DFT results

Task: estimate the LDA result for ordered Sn0.5Ge0.5Se0.5S0.25Te0.25 [#6].
Answer: B_0 37 GPa

Task: estimate the PBE result for wurtz-stannite Li2CdGeO4.
Answer: computed bandgap 2.62 eV

Q: What does r²SCAN give for La2Sn intermetallic [#194]?
A: The formation energy per atom is -0.70 eV atom⁻¹.

In experiments on PdSi (Pnma), a = 5.617, b = 3.391, c = 6.153 Å (diffraction, on the paper's own axes) and the density is 7.69 g/cm³.
Task: estimate the PBEsol result for MnP-type PdSi.
Answer: unit-cell parameter a 5.549 angstrom, lattice parameter b 3.451 angstrom, cell length c 6.081 angstrom, density 7.671 g/cm3, mean NN distance 2.431 angstrom and shortest nearest-neighbor distance 2.431 angstrom

Q: What does PBE give for Zn_Al in ordered Ga0.5Al0.5P [#115] (1/8 substitution)?
A: The unit-cell parameter a is 3.891 angstrom, the cell length c is 5.501 angstrom, the mean dopant–neighbour distance over the 4 closest atoms is 2.374 angstrom and the relative change in mean atomic volume is -0.187 %.

Q: What does PBE+U give for V_Ti^0 (site 1 of 2) in ordered SrZr0.2Ti0.8O3 [#166] (25-atom simulation cell)?
A: The net spin magnetic moment per cell is 4 μ_B and the maximum spin magnetic moment on a single atom is 0.589 μ_B.

Task: estimate the HSE06@PBE result for the KLi2PS4 (100) surface [#121] (16.3 Å thick film).
Answer: VBM depth below vacuum 6.54 eV

Q: What does PBEsol give for the (110) surface plane of niobium nickel silicide (NbNiSi) [#216] (9.9 Å thick film)?
A: The N(E) within ~0.2 eV of E_F is 0.433 states/eV per atom.

Q: What does MACE-MPA-0 (machine-learned potential) give for the MnP-type IrSi (001) surface (9.4 Å thick film)?
A: The surface energy σ is 2.11 J/m².

Task: estimate the PBE result for the (110) surface plane of vanadium tantalum carbide (VTaC2) [#123] (10.8 Å thick film).
Answer: workfunction 3.88 eV

Task: estimate the MACE-MPA-0 (machine-learned potential) result for tantalum niobium oxide (TaNbO5) [#26].
Answer: cell volume per atom 17.6 A^3/atom

Q: What does PBE+D3(BJ) give for Sn_In (next to 1 In and 3 S) in ordered In0.75Ga0.25Se0.5S0.5 [#156] (1/12 substitution) (remark: doubtful: the moment doesn't fit the electron count, so bands are partly filled on this k-mesh)?
A: The computed HOMO-LUMO energy gap ΔE_HL is 0.000 eV.

Task: estimate the PBEsol result for the (11-20) surface of ZrNbN2 [P-6m2] (7.6 Å film).
Answer: workfunction 3.86 eV

In the lab, AlN (F-43m) shows a smallest direct gap of 5.93 eV (film, spectroscopic ellipsometry).
Task: estimate the HSE06 result for the layered hexagonal AlN (11-20) surface (5.0 Å thick film).
Answer: computed smallest direct gap 3.045 eV

Q: What does PBE give for Ru2Ir intermetallic [#71]?
A: The computed bandgap is 0.00 eV.

Q: What does PBE give for TiSiO4 [#65]?
A: The computed bandgap is 1.07 eV.

Q: What does PBE give for cadmium zinc telluride (Cd2ZnTe3) [#119]?
A: The cell volume per atom is 33.6 A^3/atom.

Task: estimate the MACE-MPA-0 (machine-learned potential) result for Ga substituting for Si in SiO2 [P6322] (1 in 12).
Answer: substitution energy E_sub 4.46 eV

Q: What does PBE+D3(BJ) give for Cl substituting for O (site 2 of 2) in Mg2SiO4 [P-3m1] (1 in 24) (remark: doubtful: it includes the strain energy of another functional's geometry)?
A: The substitution energy E_sub is 5.30 eV.

Task: estimate the r²SCAN result for the α-AgGaO2 (11-20) surface [#166] (6.0 Å thick film).
Answer: electron affinity χ 4.31 eV

Q: What does LDA give for an ultrathin sheet of orthorhombic GeSe (4 monolayers)?
A: The cleavage energy E_cl is 0.46 J/m².

Q: What does PBE give for the ordered AlP0.4As0.6 (010) surface [#8] (4.0 Å thick film)?
A: The electron affinity χ is 3.68 eV.

Q: What does PBEsol give for the (11-20) surface plane of cesium platinum carbide (Cs2PtC2) [#164] (11.5 Å thick film)?
A: The VBM depth below vacuum is 1.82 eV.

Q: What does PBE give for I substituting for S in Cd2SSe [P-4m2] (under +3% of biaxial strain in the (001) plane, 1 in 8) (remark: doubtful: it includes the strain energy of another functional's geometry)?
A: The substitution energy E_sub is 0.67 eV.

Task: estimate the WC result for Mg_Ag^0 in beta-AgMgSb [#129] (24-atom supercell, referenced to the pure elements) (remark: doubtful: it includes the strain energy of another functional's geometry).
Answer: E_f -0.61 eV

In experiments on MgO (Fm-3m), the ionisation energy is 9.1 eV (UPS).
Task: estimate the PBE result for the B4 MgO (10-10) surface (11.4 Å thick film).
Answer: VBM depth below vacuum 5.22 eV

Q: What does HSEsol give for the (11-20) surface plane of sodium ytterbium sulfide (NaYbS2) [#166] (7.8 Å thick film) (remark: 4f levels left out)?
A: The computed smallest direct gap is 3.551 eV.

Q: What does MACE-MPA-0 (machine-learned potential) give for ordered Al0.25In0.75P0.25As0.5Sb0.25 [#6]?
A: The B_0 is 56 GPa.

Q: What does MACE-MPA-0 (machine-learned potential) give for magnesium indium antimonide (Mg4InSb) [#166]?
A: The cell volume per atom is 26.4 A^3/atom.

Q: What does PBEsol give for the (010) surface plane of hafnium oxide (HfO2) [#18] (7.7 Å thick film)?
A: The surface energy σ is 2.78 J/m².

Q: What does PET-OMAD-S (machine-learned potential) give for W_Ta^0 in WTaS2Se2 [#156] (24-atom supercell, referenced to the pure elements) (remark: doubtful: it includes the strain energy of another functional's geometry)?
A: The E_f is 0.64 eV.

Task: estimate the rev-vdW-DF2 result for CsSrBrCl2 [P4mm].
Answer: formation energy per atom -2.43 eV atom⁻¹